How well do first-principles methods describe EuMg2Sb2 (P-3m1)?

Lattice constant a. Calculations give 4.752 Å with B3LYP, 4.656 Å with PBE+D3, 4.724 Å with GGA-PBE, 4.707 Å with PBE0, 4.672 Å with r²SCAN+D3, 4.764 Å with revPBE, 4.674 Å with HSEsol, 4.684 Å with r²SCAN+rVV10, 4.615 Å with DFT-LDA, 4.628 Å with revPBE+D3, 4.701 Å with r2SCAN meta-GGA, 4.709 Å with HSE06 hybrid DFT, 4.669 Å with GGA-PBEsol and 4.62 Å with HSE06+D3. In the lab it is 4.695 Å (X-ray diffraction).

Lattice constant c. Calculations give 7.781 Å with r²SCAN0, 7.661 Å with r2SCAN meta-GGA, 7.651 Å with GGA-PBE, 7.82 Å with LAK, 7.505 Å with PBE+D3, 7.88 Å with BLYP, 7.67 Å with HSEsol, 7.503 Å with GGA-PBEsol, 7.779 Å with PBE0, 7.8 Å with RPBE, 7.895 Å with B3LYP, 7.773 Å with revPBE, 7.398 Å with DFT-LDA and 7.781 Å with HSE06 hybrid DFT. Measurements give 7.667 Å (trigonal CaAl2Si2-type, single crystal, 6.6 K, single-crystal neutron diffraction).

Lattice thermal conductivity at 300 K. Calculations give 6.3 W/(m K) with r²SCAN+rVV10. Experiment gives 3.7 W/(m K) (thermal conductivity, polycrystal, 304 K, less the electrons' part).

Volume. Calculations give 30.56 Å³/atom with LAK, 29.66 Å³/atom with r²SCANh, 28.34 Å³/atom with GGA-PBEsol, 30.88 Å³/atom with B3LYP, 29.85 Å³/atom with PBE0, 29.51 Å³/atom with r2SCAN meta-GGA, 30.84 Å³/atom with RPBE, 29.17 Å³/atom with r²SCAN+D4, 29.89 Å³/atom with HSE06 hybrid DFT, 29.66 Å³/atom with GGA-PBE, 27.29 Å³/atom with DFT-LDA, 27.98 Å³/atom with HSE06+D3, 28.88 Å³/atom with r²SCAN+D3 and 28.18 Å³/atom with PBE+D3. Experiment gives 29.49 Å³/atom (diffraction).

Net moment. Calculations give 1.4 μB/atom with WC, 1.4 μB/atom with GGA-PBE, 1.4 μB/atom with PBE+D3, 1.398 μB/atom with DFT-LDA, 1.4 μB/atom with revPBE, 1.4 μB/atom with revPBE+D3, 0 μB/atom with r²SCAN+rVV10, 1.4 μB/atom with BLYP, 1.4 μB/atom with RPBE, 1.4 μB/atom with r2SCAN meta-GGA and 1.4 μB/atom with GGA-PBEsol. Experiment gives 1.4 μB (saturation moment per atom, trigonal CaAl2Si2-type, single crystal, in a saturating field, 1.8 K, isothermal magnetization up to 5.5 T).